Task: estimate the LAK result for the (001) epsilon-FeSi surface (11.1 Å thin film) (remark: doubtful: it includes the strain energy of another functional's geometry).
Answer: surface energy per unit area 2.6 J m-2

Q: What does DFT-PBEsol give for the (11-20) surface of InGaMgO4 [R3m] (8.4 Å film)?
A: The electron affinity is 4.2 eV.

Q: What does SevenNet-0 (machine-learned potential) give for the (101) LaMn2Si2 surface [I4/mmm, tetragonal] (11.3 Å thin film)?
A: The surface energy per unit area is 1.3 J m-2.

Q: What does DFT-PBE give for the (11-20) wurtzite GaAs surface [P63mc, hexagonal] (6.1 Å thin film)?
A: The electron affinity is 4.4 eV.
In experiments on GaAs (F-43m), the electron affinity is 4.07 eV (300 K).

Q: What does HSE06@PBE give for the (11-20) SrBiSbO6 surface [P312, trigonal] (8.2 Å thin film)?
A: The electron affinity is 5.6 eV.

Task: estimate the DFT-PBEsol result for the (001) Na2FeCdAs2 surface [P-4m2, tetragonal] (7.2 Å thin film).
Answer: net spin moment 0.6 Bohr magnetons per atom

Task: estimate the DFT-PBEsol result for the (010) surface of MnCoP [Pnma] (6.8 Å film).
Answer: net spin moment 1.0 Bohr magnetons per atom

Task: estimate the SevenNet-0 (machine-learned potential) result for the (110) MnFeNi2 surface [P4/mmm, tetragonal] (5.6 Å thin film).
Answer: surface energy per unit area 1.6 J m-2

Task: estimate the PBE0 result for GeSi3 [R3m, rhombohedral].
Answer: theoretical largest energy gap near the Fermi level 1.915 eV and theoretical occupied-unoccupied gap 1.915 eV

Task: estimate the DFT (r2SCAN) result for MgZn3O4 [Pm, monoclinic].
Answer: theoretical bandgap 1.8 eV
In the lab, Mg0.25Zn0.75O (alloy, wurtzite, P63mc) shows a band gap of 3.8 eV (film, 300 K, optical absorption).

Q: What does PBE+D3(BJ) give for a 2D sheet of W5S6Se4 [Cm, monoclinic] (1L)?
A: The cleaving energy is 0.5 J m-2.

Q: What does DFT-PBE give for the (110) fcc Pt surface (4.2 Å thin film)?
A: The average distance from each atom to its closest neighbor is 2.667 angstrom, the distance between the top and bottom atomic planes of the slab is 2.621 angstrom and the separation of the closest pair of atoms is 2.621 angstrom.

Task: estimate the DFT-PBE result for the (110) Sc2InAl2N5 surface [C2/m, monoclinic] (5.9 Å thin film).
Answer: surface energy per unit area 1.7 J m-2

Task: estimate the DFT-PBE result for the (11-20) GaBAs2 surface [P3m1, trigonal] (7.4 Å thin film).
Answer: surface energy per unit area 0.3 J m-2

Task: estimate the DFT-PBE result for the (100) RhCuAl4 surface [I422, tetragonal] (11.9 Å thin film).
Answer: work function φ 4.2 eV

Task: estimate the DFT-PBEsol result for the (110) TaW surface [Cmme, orthorhombic] (9.2 Å thin film).
Answer: average DOS within approximately ±0.2 eV of the Fermi level 0.994 states/eV per atom

Q: What does DFT-PBE give for the (010) TaVO5 surface [P21/m, monoclinic] (3.7 Å thin film)?
A: The electron affinity is 5.0 eV.

Task: estimate the SevenNet-l3i5+D3(BJ) (machine-learned potential) result for Mg8S6SeTe [Cm].
Answer: E_form -1.4 eV per atom

Q: What does DFT (r2SCAN) give for the (100) TiNbSi4 surface [Pmma, orthorhombic] (3.6 Å thin film) (remark: doubtful: it includes the strain energy of another functional's geometry)?
A: The surface energy per unit area is 1.7 J m-2.

Q: What does PBE0@PBE give for HgGa2Se4 [C2, monoclinic]?
A: The theoretical bandgap is 2.5 eV.
In the lab, HgGa2Se4 (I-4) shows a band gap of 1.95 eV (single crystal, photoelectric measurements).

Q: What does LAK give for neutral interstitial fluorine (F_i) in LiPtF6 [R-3, rhombohedral] (32-site supercell)?
A: The average DOS within approximately ±0.4 eV of the Fermi level is 0.563 states/eV per atom.

Q: What does DFT (r2SCAN) give for a neutral tantalum vacancy (V_Ta) (site 1 of 2) in HfZrTa2O8 [Pm, monoclinic] (24-site supercell)?
A: The average outward breathing displacement of the defect's nearest neighbours is 0.171 angstrom and the largest host-atom relaxation distance is 0.251 angstrom.

Task: estimate the PET-OMat-S (machine-learned potential) result for Zn2SeTe [P3m1, trigonal].
Answer: atomic volume 27 A^3/atom

Task: estimate the DFT-PBE result for a (001) film of Ag2CuAl2 (about 9 Å thick ({110} on the underlying tetragonal axes), with Pt for the outermost Ag).
Answer: average DOS within approximately ±0.2 eV of the Fermi level 0.412 states/eV per atom